First-principles data

According to optB86b-vdW, GaHfSc2 [P4/mmm, #123] has an energy of formation of -0.32 eV/atom. At the optB88-vdW level, Cs4Na2Li2Te3Se [Fmm2] (remark: doubtful: it includes the strain energy of another functional's geometry) shows an energy of mixing from Cs2NaLiTe2 and Cs2NaLiSe2 in the P-4m2 structure of 7.121 meV/atom. According to rigid-ion Morse (force field), pseudowollastonite-type strontium metasilicate ((100) biaxial strain, ε = +1.6%) has a lowest optical phonon at the zone centre (negative if imaginary) of 60.79 cm⁻¹. According to LDA, ordered Cu2SnSTe0.5Se1.5 [P1, #1] (remark: doubtful: it includes the strain energy of another functional's geometry) has an energy of mixing from Cu2SnSSe2 and Cu2SnSTe2 in the Cmc21 structure of 5.070 meV/atom. According to rev-vdW-DF2, CoB (cobalt monoboride) [Pnma, #62] ((001) biaxial strain, ε = +1.6%) has a density of states within about 0.2 eV of the Fermi level of 0.258 states/eV per atom, an energy relative to the unstrained cell of 5.833 meV/atom and a mean in-plane stress, positive in tension of 7.475 GPa. At the GGA-PBEsol level, AcRbTe2 [P63/mmc, #194] (remark: without LO-TO splitting) shows a top optical phonon of 134 cm-1. At the PET-OMAD-S+D3(BJ) (machine-learned potential) level, Ga2Se2S [Cm, #8] ((100) biaxial strain, ε = -1.5%) shows a volume of 20.4 Å³/atom. At the r²SCAN level, AlLiIrZr [F-43m, #216] shows a lowest optical phonon at the zone centre (negative if imaginary) of 150.6 cm⁻¹. At the r2SCAN+SOC level, La3Bi6SbAs2 [C2/m] (+0.5% biaxial strain in the (010) plane) shows a theoretical band gap of 0.00 eV. At the GGA-PBEsol level, InLi2O2F [P-3m1, #164] shows a static permittivity of 21.7. According to GGA-PBEsol, MnSrF6 [R-3m, #166] has a lowest optical phonon at the zone centre (negative if imaginary) of -29.72 cm⁻¹. According to HSE, Ag2Au3 [C2/m, #12] (2 GPa) has a volume of 17.3 Å³/atom. At the PBE0 level, Ba4Se3Te [I4/mmm] (+0.5% uniaxial strain along [110]) shows a theoretical smallest direct gap of 3.309 eV. At the GGA-PBEsol level, Ca4NPTe [Cmcm, #63] (remark: doubtful) shows a mean electronic relative permittivity of 8.036 and a long-wavelength refractive index (mean over directions) of 2.835. According to GGA-PBEsol, α-gallia ((10-10) biaxial strain, ε = +2%) has a theoretical smallest direct gap of 2.576 eV. Experimentally, unstrained Ga2O3 (α (corundum), R-3c) has a smallest direct gap of 5.3 eV. According to HSE, Zr4Si2CN [P-3m1] (-2.25% biaxial strain in the (0001) plane, other dimensions held) has a lowest optical phonon at the zone centre (negative if imaginary) of 93.73 cm⁻¹. At the PET-MAD-S 1.6 (machine-learned potential) level, ordered Mg0.5Zn0.5Se [P3m1, #156] (1.5 GPa) shows a volume of 23.9 Å³/atom. At the GGA-PBEsol level, AgPd5S [P4/mmm, #123] shows a volume of 15.0 Å³/atom. At the SG4 level, Pd3Ti2 [C2/m, #12] shows an energy of formation of -0.59 eV/atom. At the r2SCAN-L level, NiPdSi2 [Pmc21, #26] shows a theoretical band gap of 0.00 eV. At the SCAN+rVV10 level, wurtzite beryllium telluride (+2.4% (0001) biaxial strain, out-of-plane dimension fixed) shows an energy relative to the unstrained cell of 11.97 meV/atom and a mean in-plane stress, positive in tension of 3.384 GPa. According to WC, CuAl2Mo [Pmmm, #47] has a theoretical band gap of 0.00 eV. At the r²SCAN level, Bi2Sr2O7 [Imma, #74] (remark: without LO-TO splitting) shows a top optical phonon of 681 cm-1. According to GGA-PBEsol, In2Al4P3As3 [P3m1] (-1% biaxial strain in the (0001) plane) has an energy relative to the unstrained cell of 2.259 meV/atom and a mean in-plane stress, positive in tension of -1.576 GPa. At the rev-vdW-DF2 level, SnTiTa2S8 [P-1, #2] shows a density of states within about 0.4 eV of the Fermi level of 0.398 states/eV per atom. According to GGA-PBEsol, Al2ZrGe [I4/mmm, #139] has an energy of formation of -0.51 eV/atom. At the r²SCAN level, Cs2Li3At5 [C2/m] shows a mean electron mass of 0.26 m_e. According to GGA-PBEsol, LaLuS3 [Cmcm] has a hole mass (harmonic mean over directions) of 0.517 m_e, a shear modulus (Hill average) of 39.23 GPa, a Young's modulus (Hill average) of 101.3 GPa, a Poisson's ratio (Hill average) of 0.291 and a longitudinal speed of sound in a polycrystal of 4.713 km/s. At the GGA-PBEsol level, Ga3NiIr2Ti3 [P-62m, #189] shows an energy of formation of -0.77 eV/atom. At the RS-DDH level, fergusonite lanthanum orthoniobate shows a theoretical smallest direct gap of 6.008 eV. Experiment gives it an optical gap of 4.35 eV (from a fit that allows for excitons, at an unstated temperature, by diffuse reflectance, on a powder). According to PET-OMat-S (machine-learned potential), beta-wolfram ((001) biaxial strain, ε = -1.5%) has a lowest optical phonon at the zone centre (negative if imaginary) of 102.0 cm⁻¹. At the rVV10 level, MoPtS2Te2 [P3m1] shows a density of states within about 0.2 eV of the Fermi level of 0.549 states/eV per atom, a spin polarisation near the Fermi level of 63.40 % and a largest spin moment on one atom of 1.917 μB.